1. Y2GeSiO7 (Cm, no. 8), +1.5% biaxial strain in the (010) plane: DFT (PBE) unit-cell edge length a 7.086 Å, b 9.005 Å, lattice constant c 4.967 Å, theoretical density 4.187 g/cm3, average distance from each atom to its closest neighbor 1.801 Å, shortest Ge nearest-neighbour distance 1.759 Å
2. rock-salt rubidium bromide: GW (G₀W₀@PBE) calculated smallest direct gap 6.756 eV [expt.: optical gap = 6.6 eV (lowest absorption peak)]
3. HfSSe, two-dimensional crystal: DFT (LDA) electron affinity (EA) 5.36 eV
4. HgPbSe2 (P3m1, no. 156): RPBE volume 37.5 Å3/atom
5. NbCuCs2Se4 (Fddd, no. 70), +1.5% uniaxial strain along [001]: PET-OMat-S (machine-learned potential) strain-induced change in total energy 0.400 meV/atom, applied uniaxial stress (σ > 0 for tension) 0.232 GPa
6. Cd3MgS2Se2 (P3m1): DFT (PBE) average electron effective mass 0.13 mₑ
7. lead zirconate titanate 50/50 (P4/mmm, no. 123): DFT (PBEsol) theoretical density 8.189 g/cm3, average distance from each atom to its closest neighbor 2.139 Å, unit-cell edge length a 4.052 Å, lattice constant c 8.020 Å, mean Zr-site bond distance (CN = 6) 2.053 Å
8. Bi5Sb3S12 (Pm): DFT (r2SCAN) calculated Eg 1.49 eV
9. BiNO4 (I4_1/amd, no. 141): SevenNet-l3i5 (machine-learned potential) volume 12.7 Å3/atom
10. ZnSnMg2O4 (I4mm, no. 107): mBJ calculated smallest direct gap 3.284 eV
11. Zn2Hg3S3Se2 (R3m, no. 160): Stillinger-Weber (force field) (remark: without LO-TO splitting) highest optical phonon frequency at Γ 407 cm^-1
12. TiOTe (P3m1, no. 156): DFT (PBE) density of states within about 0.2 eV of the Fermi energy 0.547 states/eV per atom, average vF 1.662 10⁵ m/s
13. Sn2GeSi (P-4m2, no. 115): PBE+D3 ΔEf 0.09 eV per atom
14. Heusler Pd2MnSb (Fm-3m, no. 225), +0.8% uniaxial strain along [001]: LDA (VWN) net magnetic moment μ 1.05 Bohr magnetons per atom [expt.: unstrained Pd2MnSb (L2_1 Heusler, Fm-3m): saturation moment per atom = 1.1 μB]
15. PbSiS3 (R3c): WC volume 26.6 Å3/atom
16. SnSTe (P3m1, no. 156): revPBE+D3 density of states within about 0.4 eV of the Fermi energy 0.316 states/eV per atom
17. CoPd (Pmm2), spins alternating (010) planes: SCAN density of states within about 0.2 eV of the Fermi energy 0.917 states/eV per atom, spin polarisation of the electronic states near the Fermi level 2.41 %, largest local magnetic moment (spin contribution) 2.194 Bohr magnetons [expt.: CoPd (alloy, Fm-3m): ordered moment = 2 μB (for Co, neutron diffuse scattering)]
18. magnesium silicon nitride (R3m, no. 160), -1.5% biaxial strain in the (0001) plane: PET-OMat-S+D3(BJ) (machine-learned potential) strain-induced change in total energy 6.084 meV/atom, mean biaxial stress (tension positive) -6.186 GPa
19. HgCu2SiSe4 (I-4, no. 82): PET-OMat-S (machine-learned potential) G_VRH 22.04 GPa, Hill-averaged Young's modulus 58.61 GPa, elastic stiffness coefficient c11 75.66 GPa, elastic stiffness coefficient c12 45.83 GPa, elastic stiffness coefficient c13 49.32 GPa, elastic stiffness coefficient c33 75.50 GPa
20. TmFe2In (Fm-3m): DFT (PBEsol) elastic stiffness coefficient c12 73.05 GPa, elastic stiffness coefficient c44 46.68 GPa, largest local magnetic moment (spin contribution) 2.216 Bohr magnetons, isotropic Poisson ratio (VRH) 0.321, longitudinal sound velocity vl (polycrystalline) 3.702 km s⁻¹, vt (polycrystal) 1.899 km s⁻¹
21. barium yttrium tantalate (Fm-3m, no. 225), at 2.5 GPa: DFT (PBEsol) volume 14.7 Å3/atom
22. AlGaNAs (P-6m2, no. 187): SevenNet-0 (machine-learned potential) (remark: doubtful: it relaxed to a cell whose proportions differ from the given one's by over 8%) volume 17.5 Å3/atom
23. Pt6MgCaO8 (Pm-3, no. 200), +1% biaxial strain in the (110) plane: MACE-MPA-0 (machine-learned potential) strain-induced change in total energy 1.453 meV/atom, mean biaxial stress (tension positive) 2.014 GPa
24. SnTiTe4 (P-3m1): LDA (VWN) density of states within about 0.2 eV of the Fermi energy 0.551 states/eV per atom